Calculated properties

| Formula | Space group | Functional | Remark | Result | experiment |
|---|---|---|---|---|---|
| ScCuTe2 | P-421m | HSE06 | - | single-crystal elastic constant C13 43.64 GPa; single-crystal elastic constant C33 76.20 GPa; single-crystal elastic constant C44 35.07 GPa; VRH Poisson's ratio 0.279; speed of sound (longitudinal, polycrystalline) 3.897 km s⁻¹; S-wave velocity of the polycrystalline material 2.158 km s⁻¹ | - |
| Mg2PbSnTe4 | P2/m, #10 | GGA-PBEsol | - | isotropic shear modulus μ (Hill approximation) 24.56 GPa; E_Hill 62.88 GPa; VRH Poisson's ratio 0.280; speed of sound (longitudinal, polycrystalline) 3.573 km s⁻¹; S-wave velocity of the polycrystalline material 1.974 km s⁻¹; θD from the mean sound velocity 212.8 K | - |
| CaPS2Br | C2/m | r2SCAN+rVV10 | - | calculated band-gap energy 0.61 eV | - |
| ordered KNa0.5Li0.5Te0.25Se0.75 | Fmm2, #42 | r2SCAN+D4 | doubtful | reciprocal of the direction-averaged inverse hole effective mass 0.907 mₑ | - |
| CsScCdF6 | P312, #149 | GW (G₀W₀@r2SCAN) | - | calculated minimum direct band gap 8.897 eV | - |
| B2 NiAl | Pm-3m | HSE06 | - | average volume per atom 11.8 Å³/atom | volume = 11.96 Å³/atom (diffraction) |
| Zr5Li | P4/mmm | GGA-PBEsol | - | density of states N(E) averaged over approximately EF ± 0.2 eV 1.114 states/eV per atom; isotropic shear modulus μ (Hill approximation) 30.56 GPa; E_Hill 78.18 GPa; single-crystal elastic constant C11 127.7 GPa; single-crystal elastic constant C12 25.53 GPa; single-crystal elastic constant C13 48.76 GPa | - |
| InCdBiBr5Cl | P1 | r²SCAN | - | electron effective mass m* 0.97 mₑ | - |